Computed values

- calcium vanadium oxide (CaV3O6) (space group No. 137): DFT-r2SCAN ρλ figure of merit 49.1 10⁻¹⁶ Ω m², product of bulk resistivity and mean free path along the most favourable axis 37.3 10⁻¹⁶ Ω m², ρ0λ along the worst transport axis 133.7 10⁻¹⁶ Ω m², spin polarization of the current (negative for minority spin) 100 %
- ordered Cs1.75K0.25PdI6 (space group No. 121): HSEsol E_form -0.90 eV/atom
- BiInO2 (space group P63/mmc): r2SCAN+rVV10, with faces that a learned potential relaxed and DFT didn't 5 nm particle formation energy from slabs optimized with a machine learning potential rather than DFT -1.290 eV/atom
- triiron tetraselenide (Fe3Se4) (space group No. 12): DFT-r2SCAN bulk modulus K 28 GPa
- Zn5Te4Se (space group P3m1), P on Te's site: the study of a defect (r2SCAN+rVV10, against HSE06's band edges) defect formation energy at mid-gap under the most favorable growth conditions 0.22 eV
- intermetallic ScCu2 (space group No. 139): DFT-r2SCAN magnetization M 0.00 μB/atom
- calcium ruthenium arsenide (CaRu2As2) (space group No. 139): DFT-r2SCAN calculated band gap 0.00 eV
- potassium bismuth oxide (K3BiO3) (space group No. 217), (100) slab: DFT-r2SCAN surface energy γ 0.19 J/m2
- intermetallic ErCoGa (space group No. 62), (101) slab: RPBE RPBE adsorption energy of N -0.91 eV
- barium lanthanum oxide (BaLaO) (space group No. 129): DFT-r2SCAN (remark: the magnetic order is undecided) largest atom-resolved magnetic moment 0.15 Bohr magnetons, μ_0M_s 0.00 T, absolute spin polarisation at the Fermi level 0.00 %, energy change from FM to the most stable non-FM ordering -3 meV per magnetic atom
- magnesium beryllium selenide (MgBe2Se3) (space group No. 9): r2SCAN+rVV10 bulk modulus K 69 GPa
- Fe5Ge (space group P-3m1), interstitial F: DFT-r2SCAN (remark: with a doubt in its output) binding energy Eb of one inserted F atom -0.32 eV
- intermetallic ScPd3Au2 (space group No. 65), (131) slab: DFT-r2SCAN surface energy γ 1.34 J/m2
- SrCaSi3 (space group Cmcm): DFT (LDA) atomic volume 21.7 A^3/atom
- Bi2AsS2 (space group No. 12): rev-vdW-DF2 E_form -0.27 eV/atom
- Rb2TiO3 (space group Cmce), no spin: r2SCAN+rVV10 crystallographic density Dx 3.79 g cm⁻³, energy of cohesion 5.16 eV/atom
- Sc2TeI2 (space group No. 166): r2SCAN+D4 atomic volume 30.7 A^3/atom
- intermetallic Ta3Al (space group No. 63), (221) slab: r2SCAN+rVV10 surface energy γ 2.78 J/m2
- β-NiZn (space group Pm-3m), no spin: DFT-r2SCAN atomic volume 11.6 A^3/atom [measured: NiZn (Pm-3m): volume 12.30 Å³/atom (diffraction)]
- intermetallic Mg3Ir2In2 (space group No. 194), neutral magnesium monovacancy: DFT-r2SCAN vacancy-induced change in total magnetic moment 0.00 Bohr magnetons
- Li3Ni2SbO6 (space group No. 12): r2SCAN+U crystallographic density Dx 5.27 g cm⁻³, ΔE vs. competing phases -28 meV atom⁻¹
- ScCrTeO6 (space group No. 150), neutral oxygen monovacancy, in the oxygen-rich limit: r2SCAN+U formation energy E_f 3.75 eV
- barium aluminum arsenide (Ba3AlAs3) (space group No. 64), substitutional carbon on the arsenic site: the study of a defect (r2SCAN+rVV10, against HSE06's band edges) defect formation energy at mid-gap under the most favorable growth conditions 2.05 eV
- Li3LaGa2 (space group C2/m): r2SCAN+rVV10 calculated band gap 0.00 eV
- NiV15Si8O56 (space group No. 146): HSEsol E_form -2.42 eV/atom
- Pb2Y2O7 (space group Fd-3m): DFT-r2SCAN atomic volume 13.8 A^3/atom
- Ag3NSeO3 (space group R3c), interstitial H: the study of a defect (r2SCAN, against HSE06's band edges) defect formation energy at mid-gap under the most favorable growth conditions 0.85 eV
- CaCoOS (space group No. 186): r2SCAN+U shear modulus of elasticity 36 GPa, Young modulus 94 GPa
- PdSe (space group P42/m), neutral Se vacancy, Se-rich: r2SCAN+rVV10 formation energy E_f 3.10 eV
- intermetallic LaScIr (space group No. 129), (111) slab: r2SCAN+rVV10 work function φ 3.41 eV
- intermetallic LiMg2Ag2 (space group No. 139), (107) slab: DFT-r2SCAN surface energy γ 0.84 J/m2
- CaZnOS (space group P63mc), Rb on Ca's site: the study of a defect (r2SCAN, along one configuration coordinate) full width at half maximum of the defect emission at 300 K 0.48 eV, Huang–Rhys parameter S of the defect center 19.4